PBEsol run on AgCaH6Rh [F-43m, No. 216], uniaxial [001] strain of +0.75% finished: calculated VBM–CBM gap = 2.0 eV
HSE06+D3(BJ) run on AsF4 [P1], at 1.5 GPa finished: calculated VBM–CBM gap = 6.6 eV
r²SCAN+D3(BJ) run on CsLa2O4Rb [P-6m2, No. 187], under biaxial strain of -1.5% in the (0001) plane finished: calculated VBM–CBM gap = 3.5 eV
PBEsol run on RhIr2Al3 [P4/mmm], on the lattice of RhNi2Al3 finished: calculated VBM–CBM gap = 0.0 eV
AM05 run on As4Ga3In [Pmm2, No. 25] (remark: doubtful: the gap is so narrow that the bands may be crossed or inverted) finished: calculated VBM–CBM gap = 0.1 eV; vs lab value: In0.25Ga0.75As (alloy, F-43m): band gap 1.18 eV (film, strained on GaAs, optical measurement)
LDA run on ZrNiSi [P4/nmm] finished: calculated VBM–CBM gap = 0.0 eV
GAM run on Ag5Li [Pmmm, No. 47] (remark: doubtful: it relaxed to a cell whose proportions differ from the given one's by over 8%) finished: calculated VBM–CBM gap = 0.0 eV
TM run on Y3AlN [Pm-3m], -1.6% biaxial strain in the (111) plane finished: calculated VBM–CBM gap = 0.0 eV
LDA run on Al4SnSiS2 [I-4] finished: calculated VBM–CBM gap = 0.7 eV
M11 run on Ge2N2O [Cmc21, No. 36] finished: calculated VBM–CBM gap = 9.9 eV
HISS run on AsGaInP [P-4m2, No. 115], uniaxial [001] strain of -1.5% finished: calculated VBM–CBM gap = 1.7 eV
HSE06 run on As2BGa [R3m, No. 160], under biaxial strain of +0.5% in the (10-10) plane finished: calculated VBM–CBM gap = 1.0 eV
HSE06 run on Al3InP2Sb2 [R3m, No. 160], under biaxial strain of +1% in the (0001) plane finished: calculated VBM–CBM gap = 1.1 eV
HSE06 run on MgTaCo2 [P4/mmm], +1.6% biaxial strain in the (001) plane finished: calculated VBM–CBM gap = 0.0 eV
LAK run on CdPb2Sn2Te5 [Imm2], on the lattice of MgPb2Sn2Te5 finished: calculated VBM–CBM gap = 0.0 eV
r²SCAN-L run on TaIrRhIn [I-4m2], on the lattice of ZrIrRhIn finished: calculated VBM–CBM gap = 0.0 eV
r²SCAN run on AlAsGaIn2P3 [Cm, No. 8], under biaxial strain of -1% in the (010) plane finished: calculated VBM–CBM gap = 1.4 eV
PBEsol run on ceria (CeO2) [Fm-3m], -4.5% biaxial strain in the (110) plane finished: calculated VBM–CBM gap = 2.0 eV; vs lab value: unstrained CeO2 (fluorite, Fm-3m): band gap 3.23 eV (diffuse reflectance)
WC run on ZrNi2Si2 [I4/mmm], +2.4% biaxial strain in the (001) plane finished: calculated VBM–CBM gap = 0.0 eV
HSE12s run on Ba2Bi2O2STe2 [C2/m, No. 12] finished: calculated VBM–CBM gap = 1.7 eV
HSE06 run on Ti2AgPdGa2 [P-6m2] finished: calculated VBM–CBM gap = 0.0 eV
HSE06 run on NbPt2 [I4/mmm] finished: calculated VBM–CBM gap = 0.0 eV
HISS run on CaZr2SeO8 [Cmmm], on the lattice of CaZr2TeO8 finished: calculated VBM–CBM gap = 3.6 eV
LDA run on CdMg2Te6Zn3 [P3m1, No. 156] finished: calculated VBM–CBM gap = 1.2 eV